DFT results

LAK run on Fe2Co3Pd3 (P4mm) finished: volume = 13.7 Å³/atom
PBEsol run on Li2MgPb (P63/mmc) finished: wavenumber of the lowest-lying optical phonon at the Brillouin zone centre (negative if imaginary) = -41.66 cm^-1
PBEsol run on Ba₃Ga₃Si₂TaO₁₄ (#150) finished: enthalpy of formation = -2.73 eV/atom
PET-OMat-S (machine-learned potential) run on In₆AlP₄As₃ (#160) (remark: without LO-TO splitting) finished: maximum zone-center phonon frequency (no LO-TO splitting) = 416 cm^-1
PBE run on CdZnSSe (#156), +2% isotropic strain within the (0001) plane finished: unit-cell parameter a = 4.167 Å, cell length c = 6.730 Å, crystallographic density Dx = 4.740 g/cm³, avg. NN distance rNN = 2.500 Å, shortest Zn nearest-neighbour distance = 2.477 Å, maximum first-shell bond length around zinc = 2.490 Å
r2SCAN+D3(BJ) run on MgCdZn₂O₄ (#6), applied [100]–[010] shear of +1.5% finished: hole effective mass (harmonic mean over directions) = 0.724 m0
WC run on PtCu₂Al (#166) finished: DOS near EF (about ±0.2 eV) = 0.392 states/eV per atom, Fermi-surface average of vF = 6.340 10⁵ m/s
PBEsol run on beta-Si₃N₄ finished: electron band mass = 0.50 m0; vs lab value: Si3N4 (amorphous): electron mass 0.5 m_e (film, approximate value)
r2SCAN run on MoAl5 (P6322) finished: DOS near EF (about ±0.4 eV) = 0.173 states/eV per atom
PBEsol run on Li₂PbZrSe₄ (#25), under 2 GPa finished: volume = 21.7 Å³/atom
PBE+D3 run on LaCuSTe (P21/c), +1.5% biaxial strain in the (010) plane finished: volume = 23.9 Å³/atom; vs lab value: unstrained LaCuSTe (P21/c): volume 23.46 Å³/atom (153 K, diffraction)
PBEsol run on SnGe₃ (#156), +1.6% isotropic strain within the (0001) plane finished: strain along the (0001) plane normal = -0.568 %
PBEsol run on Li₂SrSnS₄ (#121), under 2 GPa finished: wavenumber of the lowest-lying optical phonon at the Brillouin zone centre (negative if imaginary) = 97.74 cm^-1, average high-frequency dielectric constant = 5.551, mean long-wavelength refractive index = 2.356, birefringence (ne − no) = -0.052
PBE run on GaAlAsSb (#156), under uniaxial strain of +1.2% in the [11̄00] direction finished: wavenumber of the lowest-lying optical phonon at the Brillouin zone centre (negative if imaginary) = 49.17 cm^-1
PBE run on Al₃P₂As (#25) finished: K0 = 77 GPa
PBEsol run on BiAsPI (#156), under 1 GPa finished: DOS near EF (about ±0.4 eV) = 0.365 states/eV per atom
PBE run on Fe₃Sn (#225) finished: DOS near EF (about ±0.2 eV) = 0.820 states/eV per atom, Fermi-surface average of vF = 3.542 10⁵ m/s, spin polarization near the Fermi level = -41.45 %, largest local spin magnetic moment μ_spin = 2.554 μB; vs lab value: Fe3Sn (P63/mmc): ordered moment 2.2 μB (for Fe, saturation magnetisation)
PET-MAD-S 1.6 (machine-learned potential) run on Al₃BN₄ (#156) finished: volume = 9.3 Å³/atom
PBEsol run on GeSiO₄ (#113), -2.4% isotropic strain within the (100) plane finished: hole effective mass (harmonic mean over directions) = 1.478 m0, ⟨σ∥⟩ (tension positive) = -11.47 GPa
rVV10 run on Pt3SSe5 (P3m1), +2% biaxial strain in the (0001) plane, other dimensions held finished: DOS near EF (about ±0.2 eV) = 0.220 states/eV per atom
PBEsol run on MnZrPTe₂, nanosheet finished: net magnetic moment μ = 0.33 μB/atom
MACE-MPA-0+D3(BJ) (machine-learned potential) run on Cd₃HgS₄ (#156) finished: volume = 25.5 Å³/atom
LDA run on In₂GaPAs₂ (#8), +2% biaxial strain parallel to (001), zero out-of-plane strain finished: strain energy Es = 9.005 meV/atom, ⟨σ∥⟩ (tension positive) = 2.791 GPa
PBE run on CsBaClI₂ (#47) finished: calculated bandgap energy = 3.55 eV
PBE+D3(BJ) run on HfZrSe2Te2 (Pm) finished: enthalpy of formation = -1.09 eV/atom
PBEsol run on VMoC₂ (#123) finished: ΘD (elastic) = 826.6 K
MACE-MPA-0 (machine-learned potential) run on Ti₄InAlP₂ (#187) finished: K0 = 114 GPa
r2SCAN run on delafossite-type CuTaN₂ finished: hole effective mass (harmonic mean over directions) = 0.349 m0
PBEsol run on FeGe2 (Fmmm), +2% biaxial strain in the (110) plane finished: unit-cell parameter a = 4.980 Å, b-axis length = 8.142 Å, cell length c = 8.412 Å, crystallographic density Dx = 7.832 g/cm³, avg. NN distance rNN = 2.521 Å, shortest Fe nearest-neighbour distance = 2.490 Å; vs lab value: unstrained FeGe2 (tetragonal, I4/mcm): density 7.7 g/cm³
HSEsol run on NaInCl₄ (#156) finished: calculated smallest valence-to-conduction band gap at the same k-point = 1.280 eV
CHGNet 0.3.0+D3(BJ) (machine-learned potential) run on NiBr2 (R-3m), +0.8% biaxial strain in the (0001) plane finished: wavenumber of the lowest-lying optical phonon at the Brillouin zone centre (negative if imaginary) = 48.34 cm^-1
PBE run on BaNi₂Bi₂O (#123) (remark: doubtful) finished: DOS near EF (about ±0.2 eV) = 0.675 states/eV per atom